Simulation summary

Calculations on PbMgSSe (R3m) with HSE yield a theoretical electronic band gap of 1.29 eV.
With HSE, we obtain for HgCdTe2 (P3m1) (+2% biaxial strain in the (0001) plane, other dimensions held) a theoretical electronic band gap of 0.28 eV.
With PBE0@PBE, we obtain for SnF2 (Fm-3m) a theoretical electronic band gap of 5.09 eV.
Calculations on Ge5Si (P3m1) (+1% biaxial strain in the (0001) plane) with GGA-PBEsol (remark: doubtful: the gap is so narrow that the bands may be crossed or inverted) yield a theoretical electronic band gap of 0.07 eV.
Calculations on Ge2N2O (Cmc21) with GGA-PBEsol yield a theoretical electronic band gap of 2.66 eV.
Calculations on a 2D form of diantimony trisulfide (on the lattice of Sb2Se3) with HSE06@PBE yield a theoretical electronic band gap of 1.48 eV.
With B3PW91, we obtain for CsGeI2Br (P4/mmm) a theoretical electronic band gap of 1.51 eV.
Calculations on monoclinic caustic soda (-0.8% uniaxial strain along [001]) with HSE06@PBE yield a theoretical electronic band gap of 4.61 eV.
Calculations on Zn5Pb2STe6 (R3m) with HSE (remark: doubtful: the step to a band edge, which was taken from another method's bands, may not hold here) yield a theoretical electronic band gap of 0.39 eV.
With r2SCAN+D3(BJ), we obtain for a 2D form of GaAuSSe a theoretical electronic band gap of 0.00 eV.
Calculations on wurtzite cadmium monosulfide with DFT-LDA yield a theoretical electronic band gap of 0.91 eV. In the lab, it shows a band gap of 2.5 eV (wurtzite).
With HSE06@PBE, we obtain for Ge3SiO8 (P2/m) (+2% biaxial strain in the (100) plane, other dimensions held) a theoretical electronic band gap of 3.62 eV.
Calculations on NbScP2Cl2 (Pm) (on the lattice of ScNbP2Br2) with HSE yield a theoretical electronic band gap of 1.37 eV.
With GGA-PBE, we obtain for Ruddlesden–Popper Ti2Sr3O7 (I4/mmm) a theoretical electronic band gap of 1.91 eV. When it is measured, the band gap is 3.2 eV (layered perovskite).
With PBEsol0, we obtain for AlBaBO3F2 (P-62c) a theoretical electronic band gap of 8.98 eV. When it is measured, the optical gap is 7.52 eV (UV absorption edge).
Calculations on clinopyroxene magnesium metagermanate (+4.5% uniaxial strain along [001], other dimensions held) with GGA-PBE yield a theoretical electronic band gap of 2.27 eV. In the lab, unstrained MgGeO3 (Pbca) shows an optical gap of 5.68 eV (polycrystal, 295 K, diffuse reflectance).
With LDA (VWN), we obtain for NbAl (P-6m2) a theoretical electronic band gap of 0.00 eV.
With AM05, we obtain for KH (Fm-3m) a theoretical electronic band gap of 3.37 eV.
Calculations on NbBa2ScO6 (P4/mmm) with B3LYP+D3(BJ)-ATM yield a theoretical electronic band gap of 2.08 eV.
Calculations on NaBaCeSbO6 (F-43m) with r2SCANh yield a theoretical electronic band gap of 3.42 eV.
Calculations on AlLuSc2O6 (P-6m2) (at 1.5 GPa) with r2SCAN0 yield a theoretical electronic band gap of 6.38 eV.
Calculations on alpha-germanium(II) telluride with GGA-PBE yield a theoretical electronic band gap of 0.57 eV. Measurements on it find an optical gap of 0.5 eV.
With HSE, we obtain for Sn2SeTe (Pmn21) a theoretical electronic band gap of 0.79 eV.
Calculations on Ga3PAsSb (Imm2) (+1% biaxial strain in the (001) plane) with PBEsol+D3(BJ) yield a theoretical electronic band gap of 0.29 eV.